First-principles data

Calculations on ordered RbAgSe$_{0.5}$Te$_{0.5}$ in #187 (-3% biaxial strain parallel to (10$\bar{1}$0), zero out-of-plane strain) with ωB97X yield a calculated minimum direct band gap of 4.815 eV. Calculations on the Sc-Ir-Zn compound Sc$_3$Ir$_2$Zn in #123 with GGA-PBEsol (remark: doubtful) yield a DOS near E$_F$ (about ±0.2 eV) of 0.339 states/eV per atom. With PBEsol+DMFT, we obtain for the hafnium titanium nitride Hf$_2$TiN$_2$ in #166 (applied [0001]–[1$\bar{1}$00] shear of +2.25%) a largest local d moment surviving at long times in the paramagnet of 0.082 Bohr magnetons, a highest instantaneous on-site magnetic moment of the d electrons of 1.406 Bohr magnetons and a quasi-particle mass in units of the bare band mass of 1.052. Calculations on the barium gallium oxide Ba$_3$Ga$_2$O$_6$ in #139 (lattice fixed to that of Sr$_3$Ga$_2$O$_6$) with r²SCAN (remark: without LO-TO splitting) yield a highest optical phonon frequency at Γ of 694 1/cm. With PET-OMat-S (machine-learned potential), we obtain for ordered Ga$_{0.75}$Al$_{0.25}$N in #160 a frequency of the lowest Γ-point optical mode (negative values denote imaginary frequencies) of 105.3 1/cm. Calculations on the calcium tin oxide Ca$_2$Sn$_3$O$_8$ in #12 (under uniaxial strain of +2% in the [010] direction, other dimensions fixed) with r²SCAN yield a mean nearest-neighbor separation of 2.105 Å, a minimum distance from Sn to its nearest neighbors of 2.052 Å and a maximum first-shell bond length around tin of 2.186 Å. Calculations on the barium tin sulfide Ba$_2$SnS$_3$ in #15 with rev-vdW-DF2 (remark: doubtful: it includes the strain energy of another functional's geometry) yield an enthalpy of formation of -1.68 eV/atom. Calculations on GeHg$_2$P$_4$Pb in #82 with r²SCAN yield an enthalpy of formation of 0.08 eV/atom. Calculations on the Ni-Pt-Al compound Ni$_2$PtAl$_3$ in #65 (lattice fixed to that of Ni$_2$CuAl$_3$) with r²SCAN yield a DOS near E$_F$ (about ±0.2 eV) of 0.345 states/eV per atom. Calculations on the strontium niobium selenide SrNb$_2$Se$_6$ in #12 with SevenNet-0 (machine-learned potential) yield a frequency of the lowest Γ-point optical mode (negative values denote imaginary frequencies) of 27.59 1/cm. With GGA-PBEsol, we obtain for the Sc-Pt-Al compound Sc$_3$Pt$_2$Al in #71 (biaxial ε$_∥$ = -3%, (001) plane) a calculated energy gap of 0.00 eV. Calculations on 2H-CuO$_2$Sc in #194 (at 2.5 gigapascals) with WC yield a calculated minimum direct band gap of 2.308 eV. In experiments on CuO2Sc (3-layer polytype, R-3m) at ambient pressure, the optical gap is 3.88 eV (powder, UV-vis absorption spectra). Calculations on Ag$_2$AuLa$_2$Pd$_4$Pt$_3$ in #6 with PET-MAD-S 1.6 (machine-learned potential) yield a G$_H$ of 39.55 GPa, a Young's modulus (Voigt–Reuss–Hill average) of 106.9 GPa, a frequency of the highest optical mode at Γ in the computed cell of 242.0 1/cm, an E$_{mix}$ (ref. LaPd$_2$Pt$_2$Ag and LaPd$_2$Au$_2$Ag, both Imm2) of -2.339 meV atom⁻¹, a ν$_H$ of 0.352 and a longitudinal wave velocity of the polycrystalline aggregate of 3.725 km/s. Calculations on the lithium iridium sulfide LiIrS$_2$ in #166 with TPSSh yield a calculated minimum direct band gap of 1.964 eV. With PET-OMat-S (machine-learned potential), we obtain for ordered Ba$_{0.5}$Ca$_{0.5}$VNiSb$_2$ in #21 an enthalpy of formation of -0.35 eV/atom. Calculations on BCoNY in #129 with vdW-DF-cx yield an atomic volume of 11.1 Å³/atom. With GGA-PBEsol, we obtain for the calcium gold silicide CaAu$_3$Si in #107 a frequency of the lowest Γ-point optical mode (negative values denote imaginary frequencies) of 53.30 1/cm, a phonon contribution to the basal-plane electrical resistivity at room temperature of 21.32 μΩ-cm, a c-axis electron-phonon resistivity at room temperature of 19.99 μΩ-cm, an electron-phonon mass enhancement parameter λ of 0.581 and an electronic mean free path at room temperature of 6.343 nm. With vdW-DF3-opt2, we obtain for δ-NW (biaxial ε$_∥$ = +2%, (10$\bar{1}$0) plane) a frequency of the lowest Γ-point optical mode (negative values denote imaginary frequencies) of 420.4 1/cm. With r²SCAN, we obtain for the bismuth oxide BiO$_2$ in #15 (uniaxial strain ε = +3% along [001]) (remark: without LO-TO splitting) a highest optical phonon frequency at Γ of 663 1/cm. Calculations on the rubidium beryllium oxide Rb$_2$BeO$_2$ in #139 with LDA yield an atomic volume of 19.3 Å³/atom. Calculations on Ca2AuPd in P4/mmm with r²SCAN yield a K$_0$ of 58 GPa. Calculations on the Y-Zn-Sn compound YZnSn$_2$ in #129 (+1% biaxial strain parallel to (001), zero out-of-plane strain) with MACE-MPA-0 (machine-learned potential) yield a strain energy E$_s$ of 2.286 meV atom⁻¹ and a mean biaxial stress (tension positive) of 1.509 GPa. Calculations on the Ta-Ir-Ni-Al compound TaIrNiAl in #160 with GGA-PBEsol yield an enthalpy of formation of -0.57 eV/atom. Calculations on ordered NaIn$_{0.5}$Ga$_{0.5}$H$_2$ in #38 (uniaxial strain ε = +2.4% along [001]) with HSE yield a calculated energy gap of 1.33 eV.